First-principles data

Sc4AuGa3 (Pmm2) by r²SCAN => volume 19.8 A^3/atom
Ba2Pt6GeSb (R-3m) by r²SCAN => volume 23.2 A^3/atom
AlV2Ti2 (C2/m) by r²SCAN => volume 15.7 A^3/atom
C15H13ClN4O4 (P-1) by r2SCAN+rVV10 => volume 10.0 A^3/atom
FeIr5 (Amm2) by r²SCAN => volume 13.9 A^3/atom
Sc3AgAu (Cmcm) by r²SCAN => volume 20.7 A^3/atom
AgLiGeO3 (Pnma) by r²SCAN => volume 10.8 A^3/atom
L12 NbZn3 (Pm-3m) by r²SCAN => volume 14.8 A^3/atom [experiment: volume 15.22 Å³/atom (diffraction)]
Y4Rh12Si (Im-3m) by r²SCAN => volume 16.2 A^3/atom
Ta4C3 (C2/m) by r²SCAN => volume 12.3 A^3/atom
C5H13N3O4S (P-1) by r2SCAN+rVV10 => volume 8.8 A^3/atom [experiment: volume 9.61 Å³/atom (293 K, diffraction)]
C3H6N2O2S (P2_1/c) by r2SCAN+rVV10 => volume 9.4 A^3/atom
InNi2Se3 (P-3m1) by r²SCAN => volume 19.0 A^3/atom
V2RbSbO8 (C2/m) by r²SCAN => volume 16.8 A^3/atom
Ag3PdBa2Sb4 (P-4m2) by r2SCAN+rVV10 => volume 26.1 A^3/atom
In3Zr (I4/mmm) by r²SCAN => volume 22.3 A^3/atom
Nb2Ta2Ti5 (P-1) by r²SCAN => volume 17.6 A^3/atom
Cu2GeSe3 (Cmc21) by r²SCAN => volume 21.6 A^3/atom [experiment: Cu2GeSe3 (Cc): volume 21.48 Å³/atom (293 K, diffraction)]
GdBN2 (R-3c) by r²SCAN => volume 11.5 A^3/atom
CaY2Mg2 (Cmcm) by r²SCAN => volume 30.2 A^3/atom
In2Ca4O (I4_1/amd) by r²SCAN => volume 23.9 A^3/atom
PtIn3Ga (C2/m) by r²SCAN => volume 22.6 A^3/atom
RbNbF6 (R-3) by r²SCAN => volume 16.2 A^3/atom
Ga2Ag2Sr5 (Cmce) by r²SCAN => volume 33.5 A^3/atom
GaZnPdNi (F-43m) by r²SCAN => volume 13.0 A^3/atom
W2LuLiO8 (P2/c) by r²SCAN => volume 11.9 A^3/atom
IrLa2Te (R3m) by r2SCAN+rVV10 => volume 30.2 A^3/atom
Ag5Te2Se2 (C2/m) by r2SCAN+rVV10 => volume 23.9 A^3/atom
Fr2PbTe2 (Ibam) by r2SCAN+rVV10 => volume 51.4 A^3/atom
TlRbSe4 (Cm) by r2SCAN+rVV10 => volume 29.2 A^3/atom
Sc4FeGe8 (Pmm2) by r²SCAN => volume 17.9 A^3/atom
Rb2CaPaS4 (P2/m) by r2SCAN+rVV10 => volume 28.1 A^3/atom